Formula & Symmetry & Case & Method & Result & lab value \\
\hline
bismuth(III) telluride & R$\bar{3}$m & -1.2% biaxial strain in the (0001) plane & PBE+D3(BJ) & softest optical mode frequency at q = 0 (negative if unstable) 42.14 cm^-1 & - \\
ScAlN2 & Pna21 & - & DFT (PBEsol) & softest optical mode frequency at q = 0 (negative if unstable) 151.4 cm^-1; average high-frequency dielectric constant 5.968; isotropically averaged refractive index n(λ → ∞) 2.443 & - \\
GeSiO4 & Cmmm & +4.5% shear strain between [001] and [010] & DFT (PBE) & softest optical mode frequency at q = 0 (negative if unstable) 183.6 cm^-1; average high-frequency dielectric constant 3.949; isotropically averaged refractive index n(λ → ∞) 1.987 & - \\
HfZr & P-6m2 & +1.5% biaxial strain in the (0001) plane & PET-OMat-S (machine-learned potential) & softest optical mode frequency at q = 0 (negative if unstable) 78.53 cm^-1 & - \\
TiPdSi$_2$ & P4/mmm & - & DFT (PBEsol) & softest optical mode frequency at q = 0 (negative if unstable) 87.32 cm^-1 & - \\
KCu$_3$O$_2$ & R$\bar{3}$m & - & DFT (PBE) & softest optical mode frequency at q = 0 (negative if unstable) 78.48 cm^-1 & - \\
Ga$_3$PAs$_2$ & Cm & - & DFT (PBE) & softest optical mode frequency at q = 0 (negative if unstable) 65.38 cm^-1 & - \\
Si$_2$HfMo$_2$N$_5$ & R3m & - & PET-OMat-S (machine-learned potential) & softest optical mode frequency at q = 0 (negative if unstable) -34.40 cm^-1 & - \\
Bi$_2$SbS$_3$ & P$\bar{3}$m1 & - & PET-OMat-S (machine-learned potential) & softest optical mode frequency at q = 0 (negative if unstable) 26.16 cm^-1 & - \\
niobium monophosphide & P$\bar{6}$m2 & - & DFT (PBEsol) & softest optical mode frequency at q = 0 (negative if unstable) 344.9 cm^-1 & - \\
silver metasilicate & Cmcm & - & DFT (PBEsol) & softest optical mode frequency at q = 0 (negative if unstable) 17.15 cm^-1 & - \\
GeSi$_2$N$_4$ & Imma & +1.6% biaxial strain in the (001) plane, other dimensions held & GFN1-xTB (tight binding) & softest optical mode frequency at q = 0 (negative if unstable) 92.13 cm^-1 & - \\
Cs2PtI6 & Fm-3m & - & DFT (r2SCAN) & softest optical mode frequency at q = 0 (negative if unstable) 25.37 cm^-1; birefringence Δn (n$_e$ − n$_o$) 0.000 & - \\
Na$_2$Li$_2$OSe & R$\bar{3}$m & - & DFT (PBEsol) & softest optical mode frequency at q = 0 (negative if unstable) -245.3 cm^-1 & - \\
WZ indium(III) phosphide & - & -1% biaxial strain in the (0001) plane & PET-OMAD-S+D3(BJ) (machine-learned potential) & softest optical mode frequency at q = 0 (negative if unstable) 49.39 cm^-1 & - \\
HgZn$_3$S$_2$Se$_2$ & P3m1 & - & r2SCAN+D3(BJ) & softest optical mode frequency at q = 0 (negative if unstable) 26.63 cm^-1 & - \\
zinc-blende ZnS & F$\bar{4}$3m & +1.5% shear strain between [001] and [110] & DFT (PBEsol) & softest optical mode frequency at q = 0 (negative if unstable) 278.8 cm^-1; average high-frequency dielectric constant 6.065; isotropically averaged refractive index n(λ → ∞) 2.463 & unstrained ZnS (F-43m): electronic permittivity = 5.13; unstrained ZnS (β, cubic, F-43m): refractive index = 2.368 (single crystal, at 589 nm) \\
hcp Li & P63/mmc & - & MEAM (force field) & softest optical mode frequency at q = 0 (negative if unstable) 128.8 cm^-1 & - \\
MgZnHf$_2$O$_6$ & R3 & - & SevenNet-l3i5 (machine-learned potential) & softest optical mode frequency at q = 0 (negative if unstable) 90.96 cm^-1 & - \\
palladium ditelluride & P$\bar{3}$m1 & -2% biaxial strain in the (0001) plane & DFT (PBEsol) & softest optical mode frequency at q = 0 (negative if unstable) 85.74 cm^-1 & - \\
Ni$_2$PCl & P$\bar{4}$m2 & +3% biaxial strain in the (001) plane, other dimensions held & MACE-MPA-0 (machine-learned potential) & softest optical mode frequency at q = 0 (negative if unstable) 88.43 cm^-1 & - \\
NbTiN2 & C2 & - & PET-OMat-S (machine-learned potential) & softest optical mode frequency at q = 0 (negative if unstable) -135.7 cm^-1 & - \\
Ta$_3$Nb$_3$C$_2$N$_4$ & P$\bar{3}$m1 & - & MACE-MPA-0 (machine-learned potential) & softest optical mode frequency at q = 0 (negative if unstable) -55.89 cm^-1 & - \\
Zn$_2$AsI & P3m1 & - & DFT (LDA) & softest optical mode frequency at q = 0 (negative if unstable) 34.57 cm^-1 & - \\
wurtzite boron monophosphide & - & +0.5% biaxial strain in the (0001) plane & DFT (r2SCAN) & softest optical mode frequency at q = 0 (negative if unstable) 223.8 cm^-1 & - \\
Si$_2$CGe & I$\bar{4}$2d & +2% biaxial strain in the (001) plane & DFT (LDA) & softest optical mode frequency at q = 0 (negative if unstable) 155.4 cm^-1 & - \\
Cd2SSe & P3m1 & -3% biaxial strain in the (0001) plane & MACE-MPA-0 (machine-learned potential) & softest optical mode frequency at q = 0 (negative if unstable) 34.86 cm^-1 & - \\
rutile germanium oxide & - & -1% uniaxial strain along [001] & rigid-ion Morse (force field) & softest optical mode frequency at q = 0 (negative if unstable) 223.7 cm^-1 & - \\
O1-NiO2 & P-3m1 & -0.5% biaxial strain in the (0001) plane & PBE+D3(BJ) & softest optical mode frequency at q = 0 (negative if unstable) 484.0 cm^-1 & - \\
BeZnO$_2$ & P3m1 & - & DFT (PBE) & softest optical mode frequency at q = 0 (negative if unstable) 178.9 cm^-1; average high-frequency dielectric constant 3.850 & - \\
Y$_2$GaN$_3$ & P3m1 & - & SevenNet-l3i5 (machine-learned potential) & softest optical mode frequency at q = 0 (negative if unstable) 47.81 cm^-1 & - \\
TaZrSi$_2$ & R$\bar{3}$m & +2% biaxial strain in the (0001) plane & DFT (PBEsol) & softest optical mode frequency at q = 0 (negative if unstable) 148.9 cm^-1 & - \\